First-principles data

[LAK] intermetallic RuIr [Cmmm, #65]: magnetic moment = 0.8 μB/atom
[DFT-PBE] NiFeO3 (nickel iron oxide) [R32, #155]: magnetic moment = 0.0 μB/atom
[DFT-PBE] V6Ni16As7 (vanadium nickel arsenide) [Fm-3m, #225]: magnetic moment = 0.4 μB/atom
[DFT-PBE] La7Fe2Pb [P4/mbm]: magnetic moment = 0.0 μB/atom
[DFT-PBE] AgCuO4 (silver copper oxide) [Imma, #74], uniaxial strain ε = -2% along [010]: magnetic moment = 0.0 μB/atom
[DFT-PBE] Co16Zr6Si7 G phase: magnetic moment = 0.0 μB/atom
[SCAN] Mn6AlBSb [P-6], spins alternating (0001) planes: magnetic moment = 0.4 μB/atom
[LAK] LaFeAl2O6 (lanthanum iron aluminum oxide) [P4/mmm, #123] (remark: not the ground state): magnetic moment = 0.5 μB/atom
[WC] stannite copper manganese tin sulfide, (100) in-plane biaxial strain of -0.75%: magnetic moment = 0.6 μB/atom [experiment: unstrained Cu2MnSnS4 (I-42m): saturation moment per atom = 0.5875 μB (in a saturating field, 1.4 K, vibrating-sample magnetometry)]
[DFT-PBEsol] intermetallic CoNiCu [P3m1, #156]: magnetic moment = 0.7 μB/atom
[DFT-PBEsol] CaCu5-type Ni5Th, (0001) in-plane biaxial strain of +0.75%: magnetic moment = 0.2 μB/atom
[DFT-r2SCAN] NiAs-type chromium monoantimonide [P63/mmc, #194]: magnetic moment = 1.5 μB/atom
[DFT (LDA)] Co2Pt3PdNi2 [Pmm2]: magnetic moment = 0.8 μB/atom
[DFT-PBEsol] Hf2Nb2CrC5 (hafnium niobium chromium carbide) [R3m, #160]: magnetic moment = 0.2 μB/atom
[RPBE] K2OsH5Br [I4mm] (remark: not the ground state): magnetic moment = 0.2 μB/atom
[DFT-HSE06] manganese silicon nitride (MnSiN2) [Pna21, #33], magnetic ordering: ferromagnetic: magnetic moment = 1.2 μB/atom
[PBE+U] NiCsBF6 [Imma, #74]: magnetic moment = 0.0 μB/atom
[DFT-PBE] intermetallic FeCoPtNi [Pmmm, #47]: magnetic moment = 1.4 μB/atom [experiment: FeCoPtNi (alloy, Fm-3m): saturation moment per atom = 1.452 μB (50 K, isothermal magnetization)]
[DFT-PBE] CoAl2O4 [Fd-3m]: magnetic moment = 0.0 μB/atom
[LAK] Ag2CoAl [P3m1], at 2.5 GPa: magnetic moment = 0.4 μB/atom
[DFT-PBE] Mn2AlP2 [Cmmm] (remark: doubtful): magnetic moment = 0.9 μB/atom
[DFT-PBE] intermetallic V3Pt [Pm-3n, #223], lattice fixed to that of Ti3Pt: magnetic moment = 0.0 μB/atom
[DFT-HSE06] samarium sesquioxide (Sm2O3) [P-3m1, #164]: magnetic moment = 2.0 μB/atom
[DFT (LDA)] TiV2NbO8 (titanium vanadium niobium oxide) [Immm, #71]: magnetic moment = 0.2 μB/atom